Compound	Symmetry	System	lab value	Functional	Remark	Result
Al3N2P	Imm2	-	-	PET-OMat-S (machine-learned potential)	-	formation energy -1.0 eV per atom
AlAsIn2Sb2	Imm2	(001) plane strained biaxially by -4.5%, remaining dimensions unchanged	-	LDA	without LO-TO splitting	highest zone-center phonon 356 cm⁻¹
Hf2O8TiV	C2/m	(001) plane strained biaxially by -2.4%, remaining dimensions unchanged	-	PBEsol	-	mean distance to the nearest neighbour 1.928 Å; shortest distance from O to its first shell of neighbours 1.878 Å; longest distance from O to its first shell of neighbours 2.047 Å
N4TiZr3	R-3m	shear strain of +5.4% between the [1-100] and [0001] directions	-	PET-OMat-S (machine-learned potential)	-	energy relative to the unstrained cell 16.50 meV/atom; shear stress 8.423 GPa
α-ferric phosphate	P3_121	-	formation enthalpy -1267 kJ/mol (α, 298 K)	r²SCAN	not the ground state; doubtful: it includes the strain energy of another functional's geometry	formation energy -2.1 eV per atom
silicon dioxide	P3_121	-	highest zone-centre phonon 1157 cm⁻¹ (1.5 K, infrared reflectivity fit)	PBEsol	without LO-TO splitting	highest zone-center phonon 1134 cm⁻¹
bismuth sodium titanate	P4mm	-	-	optB88-vdW	doubtful	electron effective mass 0.81 electron masses
Si4TaTi	P2_1/m	-	-	LDA	-	lattice constant a 6.992 Å; lattice constant b 3.557 Å; lattice constant c 7.019 Å; density 6.704 g/cm³; mean distance to the nearest neighbour 2.485 Å; β of the conventional cell 104.5 °